[DD-RSH-CAM] monoclinic lanthanum vanadate, substitutional S impurity at the O site (site 2 of 4), sublattice concentration 1/16: computed largest energy gap near the Fermi level = 5.395 eV, computed HOMO-LUMO energy gap ΔEHL = 5.395 eV; vs lab value: undoped LaVO4 (monoclinic monazite, P21/c): band gap = 3.4 eV (powder, 300 K, diffuse reflectance)
[hybrid DFT (HSE06)] SrBiVO5 [P-1], neutral V vacancy, 32-atom cell: computed largest energy gap near the Fermi level = 2.496 eV, computed HOMO-LUMO energy gap ΔEHL = 2.496 eV, net spin magnetic moment per cell = 1 Bohr magnetons, max. atomic spin moment ms = 0.329 Bohr magnetons